Formula	Space group	Case	Method	Remark	Result	observed
cubic Nb₂CaSrO₆	Fm3̄m, #225	lattice fixed to that of SrCaTi₂O₆	rSCAN	-	mean density of states in a window of roughly ±0.2 eV centred on EF 0.203 states/eV per atom	-
hexagonal RbH	P6₃/mmc, #194	-	GGA-PBE	without LO-TO splitting	ω_max(Γ) 553 cm⁻¹	-
trigonal Al₈P₂As₃Sb₃	P3m1, #156	-	MACE-MPA-0 (machine-learned potential)	-	second-order elastic constant C44 28.84 GPa; νH 0.310; HV (empirical estimate) 4.699 GPa; longitudinal acoustic velocity (polycrystalline average) 5.583 km s⁻¹; isotropic aggregate VS 2.930 km s⁻¹; θD from the mean sound velocity 334.3 K	-
tetragonal Ga₂Pd₂Ce	P4/nmm, #129	(110) plane strained biaxially by +0.75%	GGA-PBEsol	-	lattice parameter along the a axis 4.182 Å; cell length c 10.53 Å; density ρ 8.879 g/cm³; average nearest-neighbor distance 2.620 Å; shortest Pd–neighbor distance in the first coordination shell 2.461 Å; distance from palladium to the furthest atom in its first coordination sphere 2.531 Å	unstrained Ga2Pd2Ce (P4/nmm): a = 4.425, c = 9.845 Å (polycrystal, 295 K, powder XRD)
Y2InN3	P-3m1	-	GGA-PBEsol	-	direction-averaged hole mass mh (harmonic mean) 0.456 mₑ	-
ZrPb3S8	-	sheet	HSE	-	VBM depth below vacuum 7.21 eV	-
orthorhombic Ni₅PtRuMn	Immm, #71	-	GGA-PBEsol	-	volume per atom 11.8 A^3/atom	-
rhombohedral Al₃YO₆	R3, #146	-	MACE-MPA-0 (machine-learned potential)	-	VRH shear modulus G 97.00 GPa; Young's modulus (Voigt–Reuss–Hill average) 247.6 GPa; second-order elastic constant C11 359.4 GPa; second-order elastic constant C12 151.3 GPa; second-order elastic constant C13 91.16 GPa; second-order elastic constant C33 294.0 GPa	-